First-principles data

| compound | space group | system | functional | remark | result | experiment |
|---|---|---|---|---|---|---|
| AuAg$_2$Sb$_2$ | Aea2 | - | PBE | doubtful: it includes the strain energy of another functional's geometry | formation energy from the elements 0.16 eV atom⁻¹ | - |
| gallium selenide (GaSe) | Fm$\bar{3}$m | - | LDA | - | mean density of states in a window of roughly ±0.2 eV centred on E$_F$ 0.377 states/eV per atom; average band velocity magnitude at E$_F$ 10.74 10⁵ m/s; total-energy difference E − E_P$\bar{6}$m2 153.1 meV atom⁻¹ | - |
| Ge$_3$Si | P$\bar{6}$m2 | [0001] axis strained uniaxially by -1% | Tersoff (force field) | - | ΔE vs. the undeformed cell 1.100 meV atom⁻¹; σ$_{uniaxial}$ (tensile > 0) -1.612 GPa | - |
| MgZnSi$_2$O$_6$ | Cm | [010] axis strained uniaxially by -1% | rigid-ion Morse (force field) | - | ΔE vs. the undeformed cell 0.971 meV atom⁻¹; σ$_{uniaxial}$ (tensile > 0) -3.120 GPa | - |
| GaIn$_2$BN$_4$ | P3m1 | - | PET-OMat-S (machine-learned potential) | - | mean atomic volume 12.5 Å³ per atom | - |
| niobium ditelluride (NbTe$_2$) | P6$_3$/mmc | - | PBE+D3(BJ) | - | mean atomic volume 24.9 Å³ per atom | NbTe2 (C2/m): volume = 26.20 Å³/atom (diffraction) |
| simple cubic bismuth | - | - | WC | - | mean density of states in a window of roughly ±0.2 eV centred on E$_F$ 0.550 states/eV per atom; average band velocity magnitude at E$_F$ 16.97 10⁵ m/s | - |
| Sn$_3$Ge | P$\bar{4}$m2 | biaxially strained by -1.6% in the (001) plane | PBE | - | mean density of states in a window of roughly ±0.2 eV centred on E$_F$ 0.090 states/eV per atom; ΔE vs. the undeformed cell 3.599 meV atom⁻¹; mean in-plane stress (negative in compression) -1.088 GPa | - |
| fluorite-type nickel disilicide | - | under uniaxial strain of +3% in the [001] direction, other dimensions fixed | LDA | - | min. optical phonon freq. at Γ (imag. as negative) 293.7 cm⁻¹ | - |
| TiMoN$_2$ | C2/m | - | PBE | - | mean density of states in a window of roughly ±0.4 eV centred on E$_F$ 0.360 states/eV per atom | - |
| tetragonal lanthanum vanadate | I4$_1$/amd | - | PET-OMat-S (machine-learned potential) | - | mean atomic volume 15.6 Å³ per atom | LaVO4 (P21/c): volume = 13.90 Å³/atom (293 K, diffraction) |
| anatase (titanium dioxide) | - | [001] axis strained uniaxially by +1% | GFN1-xTB (tight binding) | - | calculated energy band gap 1.72 eV | unstrained TiO2 (anatase, I41/amd): band gap = 3.2 eV |
| Si$_2$As$_3$PO$_{14}$ | P1 | - | MACE-MPA-0 (machine-learned potential) | - | formation energy from the elements -1.81 eV atom⁻¹ | - |
| Mn2FeP2O8 | P21/c | - | r²SCAN | - | highest spin magnetic moment among all atomic sites 4.580 μ_B | - |
| Ni$_2$Pt$_2$GeSi$_3$ | Pm | [010] axis strained uniaxially by +1.6% | RPBE | - | mean atomic volume 14.6 Å³ per atom | - |
| cubic perovskite BaNbO$_3$ | - | [110] axis strained uniaxially by +1.5% | CHGNet 0.3.0 (machine-learned potential) | - | mean atomic volume 14.4 Å³ per atom | unstrained BaNbO3 (Pm-3m): volume = 13.18 Å³/atom (diffraction) |
| Ti$_3$Co$_3$Ge$_2$Si | P$\bar{6}$ | - | PBEsol | - | mean density of states in a window of roughly ±0.2 eV centred on E$_F$ 0.776 states/eV per atom | - |
| BaAl4 | I4/mmm | at 2 GPa | PBEsol | - | min. optical phonon freq. at Γ (imag. as negative) 82.09 cm⁻¹ | - |
| Ta$_5$Nb$_5$Ge$_6$ | Cm | under +1.2% shear between [010] and [100] | PBE | - | calculated energy band gap 0.00 eV | - |
| In$_3$GaP$_4$ | Amm2 | under +2.25% shear between [100] and [010] | MACE-MPA-0 (machine-learned potential) | without LO-TO splitting | ω$_{max}$(Γ) 333 cm⁻¹ | - |
| GeSi$_3$O$_8$ | Cmmm | [010] axis strained uniaxially by -2.25% | PBEsol | - | calculated energy band gap 3.75 eV | - |
| In$_2$Ga$_2$AlN$_5$ | Imm2 | biaxially strained by +2% in the (001) plane | r²SCAN | - | calculated energy band gap 1.28 eV | - |
| Ba$_3$SrCr$_4$O$_{12}$ | Pmmm | - | PBE+U | - | cell length a 3.955 Å; b 5.587 Å; lattice parameter c 11.18 Å | - |
| cubic NaTaO3 | Pm-3m | +2% biaxial strain in the (001) plane | LDA | doubtful | hole eff. mass (directional harmonic avg.) 1.645 m_0 | - |
| SnSi$_3$C$_4$ | P3m1 | biaxially strained by -1.5% in the (0001) plane | PET-OMAD-S (machine-learned potential) | - | mean atomic volume 11.4 Å³ per atom | - |
| Li$_2$Ta$_2$P$_3$Cl$_3$ | Amm2 | - | PBEsol | - | mean atomic volume 18.0 Å³ per atom | - |
| Ag$_3$Cu$_3$Sn$_2$ | Pmm2 | biaxially strained by +0.75% in the (100) plane | PBEsol | - | mean atomic volume 16.4 Å³ per atom | - |
| titanium trisulfide (TiS$_3$) | P2$_1$/m | - | LDA | doubtful: the gap is so narrow that the bands may be crossed or inverted | calculated smallest direct gap 0.170 eV | band gap = 1.3 eV |
| TiRuIr2O8 | Cmm2 | +1.6% uniaxial strain along [010] | PBEsol | - | calculated energy band gap 0.00 eV | - |
| CoBi$_2$GeO$_6$ | R3 | biaxially strained by -2.25% in the (0001) plane | LDA | - | cell length a 5.369 Å; lattice parameter c 13.60 Å; density 9.474 g/cm3; average nearest-neighbor distance ⟨d$_{NN}$⟩ 1.986 Å; d$_{min}$(Ge–first shell) 1.858 Å; first-shell Ge bond distance (max.) 1.932 Å | - |
| molybdenum ditelluride (MoTe$_2$) | - | 2D sheet, uniaxial ΔL/L$_0$ = +3% along the in-plane direction orthogonal to a shortest lattice vector | LDA | - | average nearest-neighbor distance ⟨d$_{NN}$⟩ 2.689 Å; z$_{max}$ − z$_{min}$ of the atomic positions 3.556 Å; d$_{min}$(Mo–first shell) 2.689 Å; first-shell Mo bond distance (max.) 2.710 Å; in-plane lateral strain -0.580 % | - |
| PbSnP2 | R3m | - | PBE+D3(BJ) | - | effective mass of electrons 0.39 m_0 | - |